According to HSE06@PBE, the (10-10) surface of lithium nitride (P6/mmm) (12.5 Å thin film) has a theoretical E_g of 1.8 eV. When bulk Li3N (P6/mmm) is measured, the band gap is 2.2 eV (300 K).
At the LDA level, the (100) surface of rutile (titanium dioxide) (7.0 Å thin film) shows an ionization potential of 8.1 eV. In experiments on TiO2 (P42/mnm), the ionisation energy is 8 eV ((110) face).
According to PBEsol, the (100) surface of Cr2AlAs (P2_1) (9.3 Å thin film) (remark: doubtful) has a specific surface energy of 1.8 J m-2.
According to PBE+D3(BJ), a nanosheet of gallium telluride (R3m) (1 ML) has an ionization potential of 5.3 eV. In the lab, GaTe (C2/m) shows an ionisation energy of 4.95 eV.
At the PBEsol level, a neutral Sn-on-Si antisite defect (SnSi) (site 1 of 4) in ordered Sn0.1Si0.4Ge0.5 (Imm2) (relative to the pure elements, supercell of 30 atoms) shows a formation enthalpy of 0.2 eV.
According to PBE+D3(BJ), a nanosheet of 4H-niobium diselenide (4 ML) (remark: doubtful: the result may have an error that comes from the set-up or the analysis) has a work function Φ of 5.6 eV. In the lab, NbSe2 (P63/mmc) shows a work function of 5.9 eV.
According to PBEsol, Hf4CN (Cmmm) (remark: without LO-TO splitting) has a top zone-centre optical mode of 640 1/cm.
At the r2SCAN+rVV10 level, a neutral Ru monovacancy (VRu) (next to 1 Ge, 6 Ru and 6 Si) in ordered RuGe0.25Si0.75 (R3) (relative to the pure elements, supercell of 32 atoms) (remark: doubtful: it includes the strain energy of another functional's geometry) shows a formation enthalpy of 1.6 eV.
At the SevenNet-0 (machine-learned potential) level, Th4O4Se3S (I4mm) shows a ΔH_f of -3.0 eV atom⁻¹.
According to MACE-MPA-0 (machine-learned potential), the (11-20) surface of ordered CdSe0.5Te0.5 (R3m) (6.7 Å thin film) has a specific surface energy of 0.2 J m-2.
At the PBE level, the (110) surface of D03 triiron aluminide (6.1 Å thin film) shows a work function Φ of 4.7 eV.
At the PBEsol level, a Cl substitutional on O (ClO) in calcite lutetium borate (R-3c) (16.7% Cl substitution) shows a total spin moment m_s of the cell of 1 Bohr magnetons and a largest local magnetic moment (spin contribution) of 0.228 Bohr magnetons.